YZrRh (Pnma, orthorhombic) by DFT-PBEsol -> bulk modulus 101 GPa
AgHg2GaTe4 (Pmn21, orthorhombic) by r2SCAN+rVV10 -> magnetic moment 0.00 μB/atom
K2In2BiAs (P4/nmm, tetragonal) by r2SCAN+rVV10, from the optical spectrum -> plasma energy of the free electrons 4.05 eV
Cd3Ga2Si2As2P2S4 (P2, monoclinic) by TASK -> calculated band gap 2.55 eV
BaLaGaO4 (P212121, orthorhombic) by DFT-r2SCAN -> volume 15.4 Å³/atom [measured: volume = 15.42 Å³/atom (diffraction)]
MgCoB4 (Cmmm, orthorhombic) by DFT (LDA) -> magnetic moment 0.00 μB/atom
LaB2C2 (P4/mbm, tetragonal), spin-orbit: if heavy by isotropic Eliashberg theory in r2SCAN -> superconducting temperature by isotropic Eliashberg theory in r2SCAN, with any correction for spin-orbit coupling 0.1 K
AgMgBeAlTe4(1 0 2) surface (I-4, tetragonal) by DFT-r2SCAN -> surface energy 0.36 J/m2
PdTc2O8 (P-4, tetragonal) by G0W0 with the Bethe-Salpeter equation (from r2SCAN) -> calculated optical gap by G0W0 and the Bethe-Salpeter equation 1.89 eV, energy of the lowest direct exciton by G0W0 and the Bethe-Salpeter equation 1.89 eV, binding energy of the lowest singlet exciton on G0W0's levels 1.11 eV
Li4In3AlSi4 (P-43m) by r2SCAN+rVV10 -> magnetic moment 0.00 μB/atom
NaLaAl4Si4 (C2/m, monoclinic) by r2SCAN, with independent particles -> film's extinction coefficient k at 365 nm 2.89, film's refractive index n at 365 nm 3.26
NbO2 (Pbcn) by r2SCAN+rVV10 -> largest atomic moment 0.47 μB, magnetisation 0.32 T, size of the spin polarisation at Fermi level 67 %, lead of parallel spins over the best other order 10 meV per magnetic atom
MgNb2O6 (Pbcn, orthorhombic) by r2SCAN, at 300 K with vibrations -> volume at 300 K with vibrations by r2SCAN 11.47 Å³ per atom [measured: volume = 11.31 Å³/atom (diffraction)]
BeCrB3O7 (R3m, rhombohedral) by r2SCAN+U -> magnetic moment 0.00 μB/atom
ordered Mg0.5Cd0.5SnP2(1 2 1) surface (I-4, tetragonal) by r2SCAN+rVV10 -> surface energy 0.95 J/m2
NaSbTeO6 (P312) by r2SCAN+rVV10 -> formation energy -1.52 eV/atom